Calculations on Mn4 Na5 O10 (P1, #1) with r2SCAN+U yield a cell volume per atom of 10.5 Å3/atom. Calculations on Ag1 Se3 Sr1 Y1 (Cmcm, #63) with HSEsol yield a cell volume per atom of 24.8 Å3/atom. Calculations on Ba3PCl3 (Pm-3m) with r2SCAN+rVV10 yield a cell volume per atom of 36.8 Å3/atom. Calculations on Au2 Hg1 O4 (I41/a, #88) with r²SCAN yield a cell volume per atom of 13.2 Å3/atom. With r²SCAN, we obtain for B4 Na1 O8 Sm1 (P21212, #18) a cell volume per atom of 11.2 Å3/atom. Calculations on BaBiO2Br (Cmmm) with r2SCAN+rVV10 yield a cell volume per atom of 23.1 Å3/atom. Calculations on C1 La5 Sb3 (P63/mcm, #193) with r²SCAN yield a cell volume per atom of 29.7 Å3/atom. Calculations on K1 N3 Si2 (C2/c, #15) with r2SCAN+rVV10 yield a cell volume per atom of 12.1 Å3/atom. Calculations on Au2 Si2 U1 (I4/mmm, #139) with GGA-PBE yield a cell volume per atom of 18.6 Å3/atom. With r2SCAN+rVV10, we obtain for Ba4 Bi1 Br5 (P2/m, #10) a cell volume per atom of 39.9 Å3/atom. With r²SCAN, we obtain for Cr2Se2Br (Pnma) a cell volume per atom of 22.3 Å3/atom. With r2SCAN+U+rVV10, we obtain for MnPt3O6 (Cmmm) a cell volume per atom of 11.3 Å3/atom. With r²SCAN, we obtain for Mn5FeIr4 (I41md) a cell volume per atom of 13.5 Å3/atom. Measurements on Al1 Mo1 O9 P2 (P4/ncc) find a volume of 12.96 Å³/atom (diffraction). With r2SCAN+U, we obtain for Al1 Mo1 O9 P2 (P4/ncc, #130) a cell volume per atom of 13.0 Å3/atom. Calculations on Cu1 Ra1 Se3 Y1 (Cmcm, #63) with r²SCAN yield a cell volume per atom of 26.8 Å3/atom. Calculations on Co2 Gd1 P2 (I4/mmm, #139) with r²SCAN yield a cell volume per atom of 14.0 Å3/atom. Measurements on RbMnF4 (P21/c) find a volume of 15.33 Å³/atom (293 K, diffraction). With GGA-PBE, we obtain for RbMnF4 (P4/mbm) a cell volume per atom of 17.0 Å3/atom. With r²SCAN, we obtain for Li3 O3 Y1 (Pm-3m, #221) a cell volume per atom of 12.4 Å3/atom. Calculations on Na1 O6 Os1 Rb2 (Cc, #9) with r²SCAN yield a cell volume per atom of 15.4 Å3/atom. With r²SCAN, we obtain for Cl6 Fe1 Mn1 Ni1 (Pnn2, #34) a cell volume per atom of 20.5 Å3/atom. Experiment gives B1 H1 O2 (P21/c) a volume of 8.87 Å³/atom (diffraction). Calculations on B1 H1 O2 (R3, #146) with r²SCAN yield a cell volume per atom of 7.2 Å3/atom. With r²SCAN, we obtain for Ga3 Ni1 S6 (P1, #1) a cell volume per atom of 21.4 Å3/atom. Calculations on B3 Ba4 Li1 N6 (Im-3m, #229) with r²SCAN yield a cell volume per atom of 17.3 Å3/atom. With r²SCAN, we obtain for Sc2OsSn (P4/mmm) a cell volume per atom of 19.9 Å3/atom. Calculations on corundum-type Co2O3 with r2SCAN+rVV10 yield a cell volume per atom of 8.3 Å3/atom. Calculations on B3 C1 Mg1 (P4/mbm, #127) (non-spin-polarized) with r²SCAN yield a cell volume per atom of 8.9 Å3/atom. Calculations on Ir1 Re1 (Pmma, #51) with GGA-PBE yield a cell volume per atom of 14.6 Å3/atom. With r²SCAN, we obtain for LiCaN (F-43m) a cell volume per atom of 14.0 Å3/atom. Calculations on Ba8 O23 Ta3 V3 (R3m, #160) with r²SCAN yield a cell volume per atom of 14.7 Å3/atom. Calculations on Cd3 Mn1 Te4 (Pmn21, #31) with r2SCAN+rVV10 yield a cell volume per atom of 33.7 Å3/atom. Calculations on Na1 O6 Sc1 Ti2 (P21/m, #11) (non-spin-polarized) with r²SCAN yield a cell volume per atom of 10.4 Å3/atom. With r²SCAN, we obtain for Al1 B4 Y1 (Cmmm, #65) a cell volume per atom of 10.2 Å3/atom.